According to r2SCAN+rVV10, orthorhombic In2BaSb4 [Pnma] has a cell volume per atom of 32.6 Å³/atom.
At the r2SCAN+rVV10 level, triclinic C14H11N3O2 [P-1] shows a cell volume per atom of 9.8 Å³/atom.
According to r2SCAN+rVV10, monoclinic Sn4PSe3 [P2/c] has a cell volume per atom of 25.2 Å³/atom.
According to r2SCAN+U, trigonal NpYLaO6 [P-31c] has a cell volume per atom of 15.8 Å³/atom.
According to r2SCAN, orthorhombic SnNi2Ca6 [Immm] has a cell volume per atom of 28.0 Å³/atom.
At the r2SCAN+rVV10 level, monoclinic C12H4B2Br2Cl4 [C2/c] shows a cell volume per atom of 14.6 Å³/atom. In experiments on it, the volume is 15.10 Å³/atom (173 K, diffraction).
According to r2SCAN, BaNiAs [P63/mmc] has a cell volume per atom of 23.9 Å³/atom.
At the r2SCAN level, SiO2 [Ia-3d] shows a cell volume per atom of 14.4 Å³/atom. In the lab, SiO2 (P3121) shows a volume of 12.56 Å³/atom (diffraction).
According to r2SCAN+rVV10, monoclinic USc2Cs2S6 [C2/m] has a cell volume per atom of 28.7 Å³/atom.
According to r2SCAN, Sc4Fe3Ga16 [P4/mmm] has a cell volume per atom of 16.3 Å³/atom.
At the r2SCAN level, tetragonal Al3NiLa [I4mm] shows a cell volume per atom of 19.3 Å³/atom.
At the r2SCAN level, tetragonal Ir12RhCo3 [P4/mmm] shows a cell volume per atom of 13.7 Å³/atom.